DFT results

Calculations on monoclinic AlTaO4 [C2/m] with HSE06@PBE yield a theoretical lowest direct bandgap of 6.267 eV.
With PBEsol, we obtain for orthorhombic ordered K0.5Rb0.5AuO2 [Amm2] a me* of 1.52 m0.
Calculations on dhcp Al [P63/mmc] (at a pressure of 6 GPa) with PBEsol (remark: without LO-TO splitting) yield a top zone-centre optical mode of 365 cm-1.
With PBE+D3(BJ), we obtain for WReS4 [Cm] (+3% biaxial strain in the (100) plane, other dimensions held) an energy difference ΔE with respect to the unstrained lattice of 18.53 meV/atom and a ⟨σ∥⟩ (tension positive) of 5.167 GPa.
Calculations on In4GaPAs4 [I4mm] with PBE yield a heat of formation of 0.0 eV atom⁻¹.
With LDA, we obtain for monoclinic PtNi3Si4 [Pm] (-1.5% equibiaxial strain in (001)) a theoretical electronic band gap of 0.0 eV.
When Co (Fm-3m) is measured, the volume is 11.13 Å³/atom (291 K, diffraction). With PET-OMat-S (machine-learned potential), we obtain for dhcp Co [P63/mmc] an average volume per atom of 11 Å3/atom.
Calculations on rhombohedral SmLa [R-3m] with PET-OMat-S (machine-learned potential) yield an incompressibility of 27 GPa.
Calculations on trigonal ordered MgPb2S2.5Se0.5 [P3m1] with PBE yield a volumetric mass density of 4.865 g cm⁻³, a mean NN distance of 2.666 Å, an a-axis lattice constant of 4.260 Å, a cell length c of 24.25 Å and a mean distance d_avg of the 4 nearest atoms from the Pb site of 2.875 Å.
Calculations on orthorhombic ordered CdS0.5Se0.5 [I212121] with r2SCAN yield a mh* (harmonic average over directions) of 0.334 m0.
Calculations on cubic Na3SbSe4 with PBEsol (remark: without LO-TO splitting) yield a top zone-centre optical mode of 246 cm-1.
With PET-MAD-S 1.6 (machine-learned potential), we obtain for monoclinic ordered Si1.5Ge0.5C [Cm] an incompressibility of 151 GPa.